r2SCAN run on (1 1 1) Ba3Mg4Y surface (space group P4/mmm, no. 123) finished: surface energy = 0.55 J/m2
r²SCAN+rVV10 run on Al8CuIn3Sb12 (space group P1, no. 1) finished: average volume per atom = 30.0 A^3/atom
the study of doping limits (r²SCAN, against HSE06's band edges) run on Ti6Al2O (space group Fm-3m) finished: upper limit of the Fermi level under n-type doping, measured down from the CBM = -0.67 eV, p-type Fermi-level pinning energy above the valence-band maximum = -0.16 eV
r²SCAN+rVV10 run on GaTe (space group I4/mmm, no. 139) finished: average volume per atom = 24.7 A^3/atom; vs measured: GaTe (C2/m): volume = 29.94 Å³/atom (diffraction)
PBEsol run on In2Ni3Se2 (space group R-3m, no. 166) finished: theoretical density = 8.06 g/cc, energy relative to competing phases = -37 meV per atom, density of states at the Fermi level = 0.58 per eV per atom
r2SCAN run on (10-11) Bi2O6Sr surface (space group P-31m, no. 162), on: cation finished: energy of adsorption of H2O at a metal or metalloid ion site = -1.11 eV, energy of adsorption of NH3 at a metal or metalloid ion site = -1.12 eV, adsorption energy difference (H2O minus NH3) at a metal or metalloid cation site = 0.00 eV
PBEsol run on Au3BaLi2 (space group Cmcm, no. 63) finished: shear modulus of elasticity = 20 GPa, tensile modulus = 52 GPa
band alignment in G0W0 (on r²SCAN's bands) run on (0 3 -1) AuGaS5Zn3 surface (space group P1, no. 1) (remark: a learned potential puts a cut that couldn't be used 0.08 J/m² lower) finished: quasiparticle ionisation energy (IE) from G_0W_0 = 6.79 eV, G0W0 electron affinity of the most stable surface = 4.15 eV
r²SCAN, against HSE06's band edges run on IrO6Sc3 (space group R-3, no. 148), Cu interstitial defect finished: donor depth below Ec = 2.23 eV, acceptor ionisation energy (EA − EV) = 1.64 eV, deepest defect level measured from the nearest band edge = 1.64 eV
r2SCAN run on CLaZn (space group C2/m, no. 12) (remark: the magnetic order is undecided) finished: largest atomic magnetic moment = 0.03 Bohr magnetons, μ_0M_s = 0.04 T, abs(P(EF)) = 9 %
r2SCAN run on Al6NbTa (space group P4/mmm, no. 123) finished: root-mean-square Fermi speed ⟨v_F²⟩^(1/2) = 3.28 10⁵ m/s, Drude plasma frequency for E ∥ a = 1.64 eV, plasma frequency along the b axis = 1.64 eV, plasma frequency ωp along c = 1.83 eV
r2SCAN run on (0 1 0) Ga4NiTm surface (space group Cmcm, no. 63) (remark: on (010), S next to Tm, H to Ga and Tm) finished: E_ads(dissociated H2S, adjacent fragments, r2SCAN) = -1.54 eV
r²SCAN+rVV10 run on AsLuSe (space group Pnma, no. 62) finished: net spin moment = 0.00 μB/atom
r2SCAN run on Co5Fe2 (space group C2/m, no. 12), dilute Os dopant finished: solution energy of Os relative to its pure element = 0.74 eV, ΔH_sol(Os) at saturation = 0.74 eV, misfit volume of Os = 4.2 Å^3
r2SCAN run on GaSi7Ti4 (space group I-4m2, no. 119) finished: bulk elastic modulus = 136 GPa
r2SCAN run on CaGe (space group Cmcm, no. 63) finished: formation energy = -0.76 eV/atom
HSE06 run on As3RbSn3 (space group Pnma, no. 62) finished: average volume per atom = 32.3 A^3/atom
r²SCAN+rVV10 run on rock-salt BiLa finished: shear modulus of elasticity = 31 GPa, tensile modulus = 78 GPa
r²SCAN+rVV10 run on Nd5Te2Tl2 (space group Cmce, no. 64) finished: equilibrium crystal shape (ECS) elongation = 1.01, equilibrium crystal shape (ECS) flatness = 1.47, dominant facet family's share of the equilibrium crystal shape (ECS) area = 35 %, Wulff-averaged surface energy = 0.88 J/m2, E_f of a 5 nm nanoparticle = -0.819 eV/atom, sphericity Ψ of the equilibrium particle shape = 0.91
r2SCAN run on CrMnSb2 (space group P-3m1, no. 164) finished: average volume per atom = 21.7 A^3/atom
r2SCAN run on V6CoNi (space group Pm-3), (100) surface, no spin finished: surface energy = 3.09 J/m2
r2SCAN run on KS8Ti4 (space group R-3m, no. 166) finished: theoretical density = 2.51 g/cc, energy relative to competing phases = -1 meV per atom, cohesive energy Ec = 4.92 eV/atom, density of states at the Fermi level = 0.42 per eV per atom
r2SCAN run on ZrZnIn (space group Cmmm) finished: average volume per atom = 19.6 A^3/atom
HSE06 run on AlS6Y3 (space group Cmc21, no. 36) finished: calculated VBM–CBM gap = 3.19 eV
r2SCAN run on CaIn5O8 (space group P4332, no. 212) finished: formation energy = -1.94 eV/atom
r2SCAN run on AsOY2 (space group R-3m, no. 166) finished: shear modulus of elasticity = 59 GPa, tensile modulus = 149 GPa
r2SCAN run on Tl7AgTi8W8O40F8 (space group Cm), (110) surface (remark: perhaps lowered by a distortion) finished: surface energy = 1.13 J/m2
the study of adsorption in HSE06+D4 (starting from r²SCAN's structures) run on (0001) LiMgZr surface (space group P-3m1, no. 164) finished: ΔE_H* (HSE06+D4) = -0.82 eV, ΔE_S* (HSE06+D4) = -2.61 eV, HSE06-D4 adsorption energy of H relative to that of S = 1.79 eV
r2SCAN run on BeBi2Hf6 (space group P-62m, no. 189) finished: formation energy = -0.26 eV/atom
r²SCAN+U run on Ca3CoFe12O48Ti16 (space group P1, no. 1) finished: net spin moment = 0.56 μB/atom
r2SCAN run on DyCuGe (space group P63mc) finished: formation energy = -0.78 eV/atom
DD-r²SCANH with spin-orbit coupling run on RhAsSe (space group P213) finished: offset of the lowest direct gap above the band gap computed with DD-r²SCANH = 0.44 eV